Computed values

Task: estimate the DFT-HSE06 result for ScCu4Cd (No. 216).
Answer: Poisson's ratio (Hill average) 0.268, longitudinal speed of sound in a polycrystal 4.894 km/s, transverse speed of sound in a polycrystal 2.755 km/s and elastic Debye temperature 372.3 K

Task: estimate the DD-r2SCANH result for CdTiO3 (No. 62).
Answer: calculated smallest direct gap 3.966 eV
Measurements on it find a band gap of 2.8 eV (powder, diffuse reflectance).

Task: estimate the DFT-PBEsol result for ZrNbSi2Bi2 (No. 99).
Answer: elastic constant C33 182.1 GPa, elastic constant C44 100.7 GPa, Poisson's ratio (Hill average) 0.211, longitudinal speed of sound in a polycrystal 4.966 km/s, transverse speed of sound in a polycrystal 3.004 km/s and elastic Debye temperature 364.1 K

Task: estimate the DFT-HSE06 result for HfZrAl (No. 194).
Answer: formation energy -0.34 eV per atom

Q: What does DFT-r2SCAN give for Sc6As4TeS (No. 12) ([001] axis strained uniaxially by +2%)?
A: The longest distance from As to its first shell of neighbours is 2.783 Å and the mean transverse strain is -0.474 %.

Q: What does MS-PBEl give for Zr2MnIr2CuAl2 (No. 42) (remark: doubtful: it includes the strain energy of another functional's geometry)?
A: The energy relative to the P-4m2 order with 100% unlike pairs is 50.93 meV/atom.

Task: estimate the DFT-r2SCAN result for SrSbS4 (No. 2) (biaxially strained by +3% in the (001) plane).
Answer: lattice constant a 5.733 Å, lattice constant b 7.196 Å, lattice constant c 8.277 Å, density 3.461 g/cm³, mean distance to the nearest neighbour 2.429 Å and shortest distance from S to its first shell of neighbours 2.078 Å

Q: What does DFT-r2SCAN give for HfSiC2 (No. 160) ([0001] axis strained uniaxially by +0.75%)?
A: The lattice constant a is 3.295 Å, the lattice constant c is 67.00 Å, the density is 7.293 g/cm³, the mean distance to the nearest neighbour is 1.986 Å, the shortest distance from Si to its first shell of neighbours is 1.885 Å and the longest distance from Si to its first shell of neighbours is 1.997 Å.

Task: estimate the DFT-r2SCAN result for Cu3AsS3Se (No. 38).
Answer: formation energy -0.27 eV per atom

Task: estimate the SevenNet-0 (machine-learned potential) result for BaNiSe2O8 (No. 148).
Answer: lowest optical phonon at the zone centre (negative if imaginary) 70.89 cm⁻¹

Q: What does DFT-PBEsol give for PuGa2 (No. 191)?
A: The lowest optical phonon at the zone centre (negative if imaginary) is 81.72 cm⁻¹.

Q: What does DFT-PBEsol give for Cs4TiVF10 (No. 12)?
A: The density is 4.201 g/cm³, the mean distance to the nearest neighbour is 2.184 Å, the lattice constant a is 7.811 Å, the lattice constant b is 12.09 Å, the lattice constant c is 7.808 Å and the β of the conventional cell is 118.4 °.

Q: What does rSCAN give for BiTe (No. 194)?
A: The mean Fermi velocity is 4.684 10⁵ m/s.

Task: estimate the DFT-r2SCAN result for Au2Cu2SnBi (Cmmm).
Answer: density of states within about 0.4 eV of the Fermi level 0.335 states/eV per atom

Q: What does rev-vdW-DF2 give for C26H10F4S4 (P21/c)?
A: The volume is 11.2 Å³ per atom.
Experimentally, it has a volume of 11.46 Å³/atom (113 K, diffraction).

Q: What does WC give for RuNi2Pt2Pd (No. 123) (biaxially strained by -1% in the (001) plane)?
A: The calculated band gap is 0.00 eV.